| Formula | Symmetry | System | measured | Functional | Remark | Result |
|---|---|---|---|---|---|---|
| SiSe2 | Ibam | at 8 GPa | - | rVV10 | - | lowest optical phonon at the zone centre (negative if imaginary) 92.15 cm⁻¹ |
| Ta2GaC MAX phase | P63/mmc | -1.2% uniaxial strain along [1-100] | unstrained Ta2GaC (P63/mmc): c = 13.57 Å (X-ray diffraction), density = 13.05 g/cm³ (theoretical density from lattice parameters) | r2SCAN | - | lattice constant c 13.61 Å; density 13.07 g/cm³; mean distance to the nearest neighbour 2.326 Å; shortest distance from Ta to its first shell of neighbours 2.167 Å; longest distance from Ta to its first shell of neighbours 2.177 Å; mean transverse strain 0.356 % |
| MgLiAgTiSe4 | I-4 | - | - | HISS | - | volume 25.3 Å³/atom |
| rhombohedral In1 O6 Y3 | R3 | - | - | PBEsol | - | mean electronic relative permittivity 4.346; long-wavelength refractive index (mean over directions) 2.085; birefringence (extraordinary less ordinary index) -0.065 |
| orthorhombic ordered CaS₀.₂₅Se₀.₇₅ | Cmmm | -3.6% (001) biaxial strain | - | LMBJ | - | calculated band gap 2.70 eV |
| Ta2Nb7 | C2/m | -1% biaxial strain in the (100) plane | - | HSE12s | - | calculated band gap 0.00 eV |
| orthorhombic B2 Se4 Sr1 | Cccm | - | - | TASK | - | mean electron effective mass 0.52 m_e |
| wurtzite CdO | - | +4.5% (10-10) biaxial strain | unstrained CdO (Fm-3m): volume = 12.94 Å³/atom (diffraction) | HSE06 | - | volume 16.7 Å³/atom |
| tetragonal Hf1 S4 Sr2 | I4/mmm | - | - | LDA | - | elastic constant C33 138.3 GPa; elastic constant C44 23.88 GPa; Poisson's ratio (Hill average) 0.296; longitudinal speed of sound in a polycrystal 5.033 km/s; transverse speed of sound in a polycrystal 2.709 km/s; elastic Debye temperature 309.9 K |
| HgInSe | P-6m2 | - | - | TPSS | doubtful: the gap is so narrow that the bands may be inverted | mean electron effective mass 0.55 m_e |
| tetragonal O5 S1 W2 | P4mm | +1.5% (110) biaxial strain | - | PBEsol | doubtful: it relaxed to a cell whose proportions differ from the given one's by over 8% | energy relative to the unstrained cell 4.922 meV/atom; mean in-plane stress, positive in tension 2.851 GPa |
| rhombohedral Al1 N7 Sc6 | R-3 | - | - | evGW0@r2SCAN | - | calculated band gap 1.24 eV |
| TiNbSe4 | P2/m | - | - | LDA | - | volume 20.0 Å³/atom |
| ilmenite ZnSnO₃ | - | uniaxial strain ε = +3.6% along [0001] | - | r2SCAN | - | lowest optical phonon at the zone centre (negative if imaginary) 107.7 cm⁻¹ |
| chalcopyrite AgGaS₂ | I-42d | uniaxial [110] strain of +2.4%, laterally clamped | - | MACE-MPA-0 (machine-learned potential) | - | energy relative to the unstrained cell 3.551 meV/atom; uniaxial stress, positive in tension 2.090 GPa |
| La2SeS3 | Imm2 | - | - | PBEsol | - | longitudinal speed of sound in a polycrystal 4.045 km/s; transverse speed of sound in a polycrystal 2.006 km/s; elastic Debye temperature 226.3 K |
| Al3Ge | Pm-3m | - | - | vdW-DF2 | without LO-TO splitting | highest zone-center phonon frequency 209 cm-1 |
| orthorhombic Be3 Cd1 S3 Se1 | Pmm2 | uniaxial strain ε = +1.5% along [100] | - | HSE06 | - | calculated band gap 3.55 eV |
| LaFClI | R3m | - | - | rVV10 | without LO-TO splitting | highest zone-center phonon frequency 299 cm-1 |
| orthorhombic Br3 Cs2 I1 Mg1 | Immm | - | - | r2SCAN | - | density 3.874 g/cm³; mean distance to the nearest neighbour 2.988 Å; lattice constant a 5.442 Å; lattice constant b 5.791 Å; lattice constant c 17.87 Å; mean distance from Br to its nearest neighbour 2.694 Å |
| orthorhombic ordered Sc₀.₂₅Ga₀.₂₅Al₀.₅N | Cmmm | uniaxial strain ε = -1.2% along [100] | - | r2SCAN | - | volume 9.4 Å³/atom |
| Pt3Cd2Cu | P-3m1 | on the lattice of Pt3Ag2Cu | - | OFR2 | - | density of states within about 0.2 eV of the Fermi level 0.497 states/eV per atom |
| tetragonal At3 Tl2 | I4₁/amd | - | - | HSE03 | - | calculated band gap 0.00 eV |
| rock-salt AgBr | Fm-3m | - | AgBr (phase not stated): smallest direct gap = 4.44 eV (4.2 K, exciton peak plus binding energy, optical absorption) | DSH | - | calculated smallest direct gap 4.403 eV |
| trigonal S1 Te1 W1 | P-3m1 | in the HfSTe lattice | - | rVV10 | - | density of states within about 0.2 eV of the Fermi level 0.572 states/eV per atom |
| hexagonal C1 Mo1 N1 Nb1 | P-6m2 | - | - | AM05 | - | calculated band gap 0.00 eV |
| monoclinic H1 Hf1 I1 Te1 | Cm | - | - | LDA | - | volume 21.1 Å³/atom |
| BeCd3Te4 | R3m | - | - | r2SCAN | - | density 5.545 g/cm³; mean distance to the nearest neighbour 2.692 Å; lattice constant a 4.473 Å; lattice constant c 44.42 Å; mean distance from the Be site to its 4 nearest neighbours 2.610 Å |
| Bi2SeTe2 | C2/m | - | - | PET-OMAD-S+D3(BJ) (machine-learned potential) | - | volume 29.8 Å³/atom |
| L12 NbRh₃ | - | -1.5% (110) biaxial strain | - | PBEsol+DMFT | - | largest lasting moment of a d shell in the paramagnet 0.064 μB; largest instantaneous moment of a d shell 1.701 μB; mass enhancement of the quasiparticles 1.142 |
| rhombohedral ordered Mg₀.₇₅Zn₀.₂₅Se | R-3m | - | - | PBEsol | - | lowest optical phonon at the zone centre (negative if imaginary) 52.05 cm⁻¹ |
| tetragonal Ce1 I1 N1 | P4/nmm | - | - | rVV10 | - | formation energy -1.79 eV/atom |